Q: What does HSE give for InAl$_3$N$_3$As in Pm?
A: The theoretical bandgap is 0.00 eV.

Task: estimate the r2SCAN50 result for B3P2N in Cmcm (remark: doubtful: the cells may differ in a second way, such as a distortion that only some of them made, so their differences needn't come from the stated change).
Answer: theoretical bandgap 2.13 eV

Task: estimate the HSE result for K$_2$Ag$_2$ZrSe$_4$ in C2/m.
Answer: theoretical bandgap 0.85 eV

Q: What does GLLB-SC give for MgCd$_5$Te$_6$ in R3?
A: The theoretical bandgap is 1.81 eV.

Task: estimate the SCAN+rVV10 result for Au2AgZn in Fm-3m (at 16 GPa).
Answer: theoretical bandgap 0.00 eV

Task: estimate the HSE12 result for SrZn2Ge2 in P-3m1.
Answer: theoretical bandgap 0.00 eV
As measured, SrZn2Ge2 (I4/mmm) has a band gap of 0 eV (metallic, no gap).

Task: estimate the M06-SX result for Rb$_2$MnI$_4$ in I4/mmm (-2.25% biaxial strain in the (001) plane, other dimensions held).
Answer: theoretical bandgap 3.99 eV

Task: estimate the GAM result for InAl$_2$N$_3$ in Imm2.
Answer: theoretical bandgap 1.74 eV